{"formula": "cuprite cuprous oxide", "xc": "rigid-ion Morse (force field)", "remark": "without LO-TO splitting", "highest zone-center phonon frequency [cm-1]": 706, "measured": "highest zone-centre phonon 79 meV (Γ4- (Γ15-) mode)"}
{"formula": "Pb2ZrTiO6", "sg": "Amm2", "xc": "PBE", "remark": "without LO-TO splitting", "highest zone-center phonon frequency [cm-1]": 689}
{"formula": "Ge3C", "sg": "P-6m2", "xc": "GFN1-xTB (tight binding)", "remark": "without LO-TO splitting", "highest zone-center phonon frequency [cm-1]": 777}
{"formula": "δ-titanium hydride", "case": "-0.75% biaxial strain in the (110) plane", "xc": "PET-OMat-S (machine-learned potential)", "remark": "without LO-TO splitting", "highest zone-center phonon frequency [cm-1]": 1289}
{"formula": "GeSb2SeTe3", "sg": "R3m", "xc": "PET-MAD-S 1.6 (machine-learned potential)", "remark": "without LO-TO splitting", "highest zone-center phonon frequency [cm-1]": 161}
{"formula": "Hf2TiNiSi4", "sg": "Pm", "xc": "PET-OMat-S (machine-learned potential)", "remark": "without LO-TO splitting", "highest zone-center phonon frequency [cm-1]": 443}
{"formula": "AlGaP2S8", "sg": "C2", "xc": "PBEsol", "remark": "without LO-TO splitting", "highest zone-center phonon frequency [cm-1]": 583}
{"formula": "BaIn4Si3", "sg": "P4/mmm", "xc": "PET-MAD-S 1.6 (machine-learned potential)", "remark": "doubtful: it relaxed to a cell whose proportions differ from the given one's by over 8%; without LO-TO splitting", "highest zone-center phonon frequency [cm-1]": 295}
{"formula": "GeSi2O6", "sg": "C2", "case": "+3% shear strain between [010] and [100]", "xc": "PBEsol", "remark": "without LO-TO splitting", "highest zone-center phonon frequency [cm-1]": 1091}
{"formula": "ordered In0.5Ga0.5S", "sg": "P-6m2", "xc": "MACE-MPA-0+D3(BJ) (machine-learned potential)", "remark": "without LO-TO splitting", "highest zone-center phonon frequency [cm-1]": 327}
{"formula": "PbSi3C4", "sg": "P3m1", "xc": "GFN1-xTB (tight binding)", "remark": "without LO-TO splitting", "highest zone-center phonon frequency [cm-1]": 869}
{"formula": "K2PtC2", "sg": "P-3m1", "case": "+1.5% biaxial strain in the (11-20) plane", "xc": "PET-OMat-S (machine-learned potential)", "remark": "without LO-TO splitting", "highest zone-center phonon frequency [cm-1]": 1774, "measured": "unstrained K2PtC2 (P-3m1): highest zone-centre phonon 1840 cm⁻¹ (powder, Raman)"}
{"formula": "zinc-blende FeN", "sg": "F-43m", "xc": "PBEsol", "remark": "without LO-TO splitting", "highest zone-center phonon frequency [cm-1]": 661}
{"formula": "Ta2WCN2", "sg": "Amm2", "xc": "PET-MAD-S 1.6 (machine-learned potential)", "remark": "without LO-TO splitting", "highest zone-center phonon frequency [cm-1]": 725}
{"formula": "Ag2PdSn", "sg": "Pm", "xc": "MACE-MPA-0 (machine-learned potential)", "remark": "without LO-TO splitting", "highest zone-center phonon frequency [cm-1]": 149}
{"formula": "ZnTe", "sg": "P63mc", "xc": "PBEsol", "remark": "without LO-TO splitting", "highest zone-center phonon frequency [cm-1]": 196, "measured": "ZnTe (F-43m): highest zone-centre phonon 176.8 cm⁻¹ (inelastic neutron scattering at room temperature)"}
{"formula": "silicon ditelluride", "sg": "Ibam", "xc": "PBE+D3(BJ)", "remark": "without LO-TO splitting", "highest zone-center phonon frequency [cm-1]": 394}
{"formula": "titanium monosilicide", "sg": "Cmmm", "xc": "optB86b-vdW", "remark": "without LO-TO splitting", "highest zone-center phonon frequency [cm-1]": 359}
{"formula": "MoGeSi", "sg": "I4mm", "xc": "MACE-MPA-0 (machine-learned potential)", "remark": "without LO-TO splitting", "highest zone-center phonon frequency [cm-1]": 317}
{"formula": "Ca2In2O5", "sg": "C2/c", "xc": "PBEsol", "remark": "without LO-TO splitting", "highest zone-center phonon frequency [cm-1]": 741}
{"formula": "ordered PbHf0.5Ti0.5O3", "sg": "Amm2", "xc": "PBEsol", "remark": "without LO-TO splitting", "highest zone-center phonon frequency [cm-1]": 728}
{"formula": "PbSnTe2", "sg": "R-3m", "xc": "PBE", "remark": "without LO-TO splitting", "highest zone-center phonon frequency [cm-1]": 104, "measured": "Pb0.5Sn0.5Te (alloy, cubic rocksalt, Fm-3m): highest zone-centre phonon 29.04 cm⁻¹ (5 K, inelastic neutron scattering)"}
{"formula": "molybdenum diselenide", "case": "free-standing 2D crystal, -0.5% uniaxial strain along a shortest lattice vector", "xc": "GFN1-xTB (tight binding)", "remark": "without LO-TO splitting", "highest zone-center phonon frequency [cm-1]": 303}
{"formula": "ordered Mg0.375Cd0.625Se0.25Te0.75", "sg": "R3m", "xc": "PET-OMat-S (machine-learned potential)", "remark": "without LO-TO splitting", "highest zone-center phonon frequency [cm-1]": 263}
{"formula": "In4AlSb5", "sg": "R3m", "xc": "SevenNet-l3i5 (machine-learned potential)", "remark": "without LO-TO splitting", "highest zone-center phonon frequency [cm-1]": 255}
{"formula": "ordered W0.5Mo0.5O3", "sg": "P4mm", "case": "at 9 GPa", "xc": "PBEsol", "remark": "without LO-TO splitting", "highest zone-center phonon frequency [cm-1]": 1069}
{"formula": "TiSi4C5", "sg": "I-4m2", "xc": "PBE", "remark": "without LO-TO splitting", "highest zone-center phonon frequency [cm-1]": 866}
{"formula": "TaNb3P4", "sg": "C2", "case": "+3% biaxial strain in the (001) plane", "xc": "PET-OMat-S (machine-learned potential)", "remark": "without LO-TO splitting", "highest zone-center phonon frequency [cm-1]": 376}
{"formula": "AuAlAsBr", "sg": "R3m", "xc": "PBEsol+D3(BJ)", "remark": "without LO-TO splitting", "highest zone-center phonon frequency [cm-1]": 405}
{"formula": "LiBaLuTeO6", "sg": "F-43m", "xc": "PBE", "remark": "without LO-TO splitting", "highest zone-center phonon frequency [cm-1]": 722}
{"formula": "AuAlSeTe", "sg": "R3m", "xc": "SevenNet-0 (machine-learned potential)", "remark": "without LO-TO splitting", "highest zone-center phonon frequency [cm-1]": 359}
{"formula": "Nb3Mo3C4", "sg": "P4mm", "xc": "MACE-MPA-0 (machine-learned potential)", "remark": "without LO-TO splitting", "highest zone-center phonon frequency [cm-1]": 673}